First-principles data

According to rev-vdW-DF2, trigonal VSn3S7Te (P3m1) has a magnetic moment per atom of 0.09 μB/atom.
According to DFT-r2SCAN, rhombohedral CoPd3Pt3 (R3m) has a magnetic moment per atom of 0.54 μB/atom.
According to MVS, monoclinic HfV2Te4 (Cm) has a magnetic moment per atom of 0.00 μB/atom.
At the DFT-HSE06 level, MnFe3Ni12 (P4/mmm) (+1% uniaxial strain along [110], other dimensions held) shows a magnetic moment per atom of 1.47 μB/atom.
At the DFT-r2SCAN level, monoclinic Y5Rh2O12 (C2/m) (at 16 gigapascals) shows a magnetic moment per atom of 0.16 μB/atom.
At the AM05 level, cubic CrRh2S4 (Fd-3m) shows a magnetic moment per atom of 0.00 μB/atom.
At the AM05 level, hexagonal Fe3Sn (P63/mmc) shows a magnetic moment per atom of 1.65 μB/atom. Experimentally, it has a net moment of 1.7 μB/atom (at 2 K, by SQUID magnetometry, on a single crystal).
According to DFT-PBEsol, orthorhombic MnPtCo4 (Cmmm) has a magnetic moment per atom of 1.65 μB/atom.
At the DFT (LDA) level, tetragonal Mn7CuO8 (P4/mmm) (fixed Mg7CuO8 cell) shows a magnetic moment per atom of 1.89 μB/atom.
At the DFT-HSE06 level, orthorhombic Mn3Al2Si (Cmmm) shows a magnetic moment per atom of 1.51 μB/atom.
According to LDA+SOC, tetragonal TiNb2Mn3 (P4/mmm) has a magnetic moment per atom of 0.01 μB/atom.
At the DFT (LDA) level, D019 Fe3Ge (moments aligned in the same direction) shows a magnetic moment per atom of 1.50 μB/atom. In the lab, Fe3Ge (hexagonal DO19, P63/mmc) shows a saturation moment per atom of 1.637 μB (5 K, VSM magnetometry).
According to DFT-PBEsol, orthorhombic dicalcium ruthenate (Ca2RuO4) (Cmce) (at 16 gigapascals) has a magnetic moment per atom of 0.13 μB/atom.
According to DFT-r2SCAN, cubic iron (Fe) (Fm-3m) ([111] axis strained uniaxially by +1%) (remark: doubtful) has a magnetic moment per atom of 2.85 μB/atom. When unstrained Fe (Im-3m) is measured, the saturation moment per atom is 2.2 μB (bulk).
According to DFT-PBEsol, OsTlBr6 (R-3m) (+1.5% uniaxial strain along [11-20], other dimensions held) has a magnetic moment per atom of 0.00 μB/atom.
At the r2SCAN+rVV10 level, monoclinic VH4 (C2/c) (fixed SnH4 cell) shows a magnetic moment per atom of 0.20 μB/atom.
At the MVS level, MnSb4 (Fmmm) shows a magnetic moment per atom of 0.00 μB/atom.
At the DFT-r2SCAN level, orthorhombic NbFe2B4 (Immm) shows a magnetic moment per atom of 0.37 μB/atom.
According to r2SCAN+rVV10, VFeGaC (P63mc) has a magnetic moment per atom of 0.50 μB/atom.
At the DFT-PBEsol level, trigonal Ir2Co7Ni (P3m1) (at 20 gigapascals) shows a magnetic moment per atom of 1.09 μB/atom.
At the DFT-r2SCAN level, tetragonal UNiGa5 (P4/mmm) (remark: not the ground state) shows a magnetic moment per atom of 0.32 μB/atom.
According to LAK, trigonal Cs2LiVI6 (P-3m1) has a magnetic moment per atom of 0.20 μB/atom.
According to MS2, tetragonal Fe4Ir (I4/m) has a magnetic moment per atom of 2.08 μB/atom.
At the DFT-PBEsol level, MnFe4Co4Ni (P4mm) (-3% uniaxial strain along [110]) shows a magnetic moment per atom of 1.44 μB/atom.
According to PBEsol+SOC, tetragonal Ba2RuZnO6 (I4/mmm) (fixed Sr2RuZnO6 cell) has a magnetic moment per atom of 0.19 μB/atom.
At the DFT (LDA) level, cubic plutonium monosilicide (PuSi) (F-43m) (remark: not the ground state) shows a magnetic moment per atom of 2.47 μB/atom. In experiments on PuSi (Pnma), the saturation moment per atom is 0.165 μB (saturation magnetisation).
At the optPBE-vdW level, MnFeZn4 (Immm) (+3.38% shear strain between [100] and [001]) shows a magnetic moment per atom of 0.84 μB/atom.
According to DFT-PBEsol, tetragonal PaAsSe (P4/nmm) (remark: doubtful) has a magnetic moment per atom of 0.15 μB/atom.
According to HSE06+D3(BJ), monoclinic TaVS4 (C2/m) has a magnetic moment per atom of 0.33 μB/atom.
At the LDA+U level, H4CuO2F2 (C2/m) shows a magnetic moment per atom of 0.11 μB/atom.
At the DFT-r2SCAN level, hexagonal MnCo3 (P63/mmc) (fixed WCo3 cell) shows a magnetic moment per atom of 2.20 μB/atom. In experiments on unstrained Co0.75Mn0.25 (alloy, Fm-3m), the saturation moment per atom is 0.5 μB (magnetisation).
According to DFT-r2SCAN, orthorhombic LaMoAl4 (Pmma) (fixed LaFeAl4 cell) has a magnetic moment per atom of 0.16 μB/atom.